We ran r2SCAN on the (100) V<sub>7</sub>Ru surface [No. 139] (8.4 Å slab) and found that its surface energy is 2.8 J/m2.
When Ga substituting for In (site 2 of 6) in In6Se5S [P3m1] (1 in 18) is calculated with SevenNet-0+D3(BJ) (machine-learned potential), the substitution energy is -0.1 eV.
We ran r2SCAN+rVV10 on Pt substituting for Al (6-fold site) in sillimanite (Al2SiO5) [Pnma] (1 in 8) and found that its net spin moment of the cell is 1 μB and its largest spin moment on one atom is 0.602 μB.
We ran MGGAC on Ba4Mg4Al3Ga [I4mm] and found that its theoretical band gap is 0.0 eV.
When a Sn-on-In substitution (Sn<sub>In</sub>) in ordered In<sub>0.25</sub>Al<sub>0.75</sub>P [No. 115] (1/4 substitution) is calculated with LDA (remark: doubtful), the net spin moment of the cell is 0.000 μB and the largest spin moment on one atom is 0.000 μB.
When MnRu<sub>3</sub>Ir<sub>2</sub> [No. 10] is calculated with vdW-DF-C09, the density of states within about 0.4 eV of the Fermi level is 1.024 states/eV per atom, the spin polarisation near the Fermi level is 2.29 % and the largest spin moment on one atom is 1.610 μB.
When the (100) Ba<sub>2</sub>PdPH surface [No. 11] (13.0 Å slab) is calculated with LDA, the theoretical smallest direct gap is 0.353 eV.
When the (010) Zn<sub>3</sub>STe<sub>2</sub> surface [No. 44] (12.4 Å slab) is calculated with HSE06, the surface energy is 0.2 J/m2.
We ran HLE17 on the (11-20) NaBC surface [No. 194] (4.2 Å slab) and found that its electron affinity is 2.8 eV.
When the (001) InSn<sub>2</sub> surface [No. 139] (7.4 Å slab) is calculated with LDA (remark: doubtful: it includes the strain energy of another functional's geometry), the surface energy is 0.6 J/m2.
We ran PBEsol on Zr<sub>6</sub>PdIn [No. 200] and found that its density of states within about 0.4 eV of the Fermi level is 1.043 states/eV per atom.
When Ta substituting for V in NiVO4 [Imma] (1 in 6) is calculated with r2SCAN, the lattice constant a is 5.724 Å, the lattice constant b is 6.166 Å, the lattice constant c is 6.737 Å, the mean distance from the doped site to its 6 nearest neighbours is 1.981 Å and the change in volume per atom is 1.466 %.
When the (010) Bi<sub>2</sub>Te<sub>2</sub>Se surface [No. 11] (4.3 Å slab) is calculated with TM, the ionization energy is 5.3 eV.
We ran HSE06+D3 on HgB<sub>2</sub>C<sub>8</sub>N<sub>8</sub> [No. 164] and found that its theoretical smallest direct gap is 6.500 eV.
We ran r2SCAN on the (100) LaPd<sub>5</sub>Al<sub>2</sub> surface [No. 139] (10.4 Å slab) and found that its surface energy is 1.4 J/m2.
We ran HSE06 on the (100) Y<sub>3</sub>AsS<sub>2</sub> surface [No. 71] (3.9 Å slab) (remark: doubtful: it includes the strain energy of another functional's geometry) and found that its surface energy is 1.1 J/m2.
When Ca3Zn2Cd2 [Immm] is calculated with BEEF-vdW, the energy of formation is -0.3 eV/atom.
We ran r2SCAN on the (100) ScTi<sub>2</sub>PtN surface [No. 140] (11.4 Å slab) and found that its density of states within about 0.2 eV of the Fermi level is 0.522 states/eV per atom.
We ran PBEsol on a (101) film of CaCu<sub>4</sub>Zn<sub>2</sub> (around 8 Å in thickness, indices relative to the ordered structure's axes) and found that its work function is 4.5 eV.
We ran mBEEF on the (11-20) BaPbF<sub>6</sub> surface [No. 148] (11.1 Å slab) (remark: doubtful: it includes the strain energy of another functional's geometry) and found that its surface energy is 0.2 J/m2.
When an Au-on-Sn substitution (Au<sub>Sn</sub>) in ilmenite-type ZnSnO<sub>3</sub> [No. 148] (1/8 substitution) is calculated with r2SCAN+rVV10, the theoretical widest gap near the Fermi level is 0.935 eV and the theoretical gap between filled and empty levels is 0.935 eV. In the lab, undoped ZnSnO3 (R-3) shows a band gap of 3.7 eV (powder, optical absorption).
We ran r2SCAN+D3(BJ)-ATM+SOC on CsGaP [No. 71] (remark: doubtful: it includes the strain energy of another functional's geometry) and found that its energy of formation is -0.5 eV/atom.
We ran PBEsol on the (100) Ti<sub>3</sub>Sn surface [No. 139] (4.0 Å slab) and found that its surface energy is 1.8 J/m2.
We ran HSE06 on a (100) film of AlB<sub>2</sub>P<sub>2</sub>As (thickness t ≈ 9 Å (ordered-cell indices), Sb substitution at the outermost As sites) and found that its work function is 4.8 eV.